formula  symmetry  system  theory  remark  result  measured
BeZnHg4TeSe5  Cm  -  SevenNet-0 (machine-learned potential)  -  G_Hill 13.71 GPa; Hill-averaged Young's modulus 37.34 GPa; maximum phonon frequency at Γ (simulation cell) 449.5 cm^-1; alloy formation enthalpy from the Cm parent compounds Be2Hg4TeSe5 and Zn2Hg4TeSe5 4.611 meV/atom; Poisson's ratio (Hill) 0.362; longitudinal sound speed in the polycrystalline material 3.015 km/s  -
LuHfNO2  I212121  -  MACE-MPA-0 (machine-learned potential)  -  bulk modulus 193 GPa  -
VAl5  P6_322  -  DFT (PBEsol)  -  N(E) within ~0.4 eV of EF 0.624 states/eV per atom; G_Hill 70.46 GPa; Hill-averaged Young's modulus 174.2 GPa; c11 188.2 GPa; c12 60.26 GPa; c13 71.09 GPa  -
Ga2B2AsBi3  C2  -  DFT (PBEsol)  -  N(E) within ~0.4 eV of EF 0.064 states/eV per atom; G_Hill 40.62 GPa; Hill-averaged Young's modulus 100.8 GPa; maximum phonon frequency at Γ (simulation cell) 554.0 cm^-1; alloy formation enthalpy from the I-42m parent compounds Ga4AsBi3 and B4AsBi3 56.65 meV/atom; Poisson's ratio (Hill) 0.240  -
Cs4AuCl3  Pm-3m  -  DFT-LDA  -  conduction-band effective mass 0.55 m_e  -
ordered BCl1.5I1.5  P-6  at p = 0.5 GPa  DFT-LDA  without LO-TO splitting  highest optical phonon frequency at Γ 931 cm^-1  -
TiPt2Se5Te  Cm  at p = 1.5 GPa  r2SCAN+D3(BJ)  -  V/N 22.3 Å3/atom  -
Ga2S2Te  Cc  ε_[100] = -3%, uniaxial  DFT (PBEsol)  -  theoretical bandgap 1.60 eV  -
Au3Sn2In  P-6m2  -  DFT (PBEsol)  -  N(E) within ~0.2 eV of EF 0.338 states/eV per atom  -
ScZrRuIr  F-43m  -  MS-B86bl  -  heat of formation -0.84 eV/atom  -
magnesium boron nitride (Mg3BN3)  P4/mmm  (001) in-plane biaxial strain of +1.5%  HSE06 hybrid DFT  -  V/N 10.9 Å3/atom  unstrained Mg3BN3 (P63/mmc): volume 12.46 Å³/atom (diffraction)
Ta4Nb4MnFe  Cmmm  -  r2SCAN meta-GGA  without LO-TO splitting  highest optical phonon frequency at Γ 263 cm^-1  -
MgSb4O8  P-1  -  MACE-MPA-0 (machine-learned potential)  -  heat of formation -1.57 eV/atom  -
ordered WS1.5Se0.5  Imm2  -  SCAN  -  N(E) within ~0.4 eV of EF 0.393 states/eV per atom  -
Au2Sn  I4/mmm  -  mBEEF  -  heat of formation -0.14 eV/atom  -
YTlSTe  R3m  -  HSE06 hybrid DFT  -  bulk modulus 28 GPa  -
RbIrSe2  R-3m  -  PET-OMAD-S (machine-learned potential)  without LO-TO splitting  highest optical phonon frequency at Γ 214 cm^-1  -
NaKInGaF6  F-43m  -  rev-vdW-DF2  -  theoretical smallest valence-to-conduction band gap at the same k-point 4.081 eV  -
PtB  Cmcm  -  HSE06 hybrid DFT  -  lowest zone-centre optic mode frequency (negative when imaginary) -56.42 cm^-1  -
SrPtSi3  I4mm  -  PET-OMAD-S (machine-learned potential)  without LO-TO splitting  highest optical phonon frequency at Γ 378 cm^-1  -
V3Zn6AlGa2  C2/m  -  DFT (PBEsol)  -  heat of formation -0.16 eV/atom  -
Ca3Ag2Si  P4/mmm  with the lattice vectors of Ca3Ag2Ga  DFT-LDA  -  theoretical bandgap 0.00 eV  -
zinc metasilicate (ZnSiO3)  R3c  -  DFT-LDA  -  conduction-band effective mass 0.34 m_e  -
K2SrSiO4  I-42m  -  SevenNet-l3i5 (machine-learned potential)  without LO-TO splitting  highest optical phonon frequency at Γ 838 cm^-1  -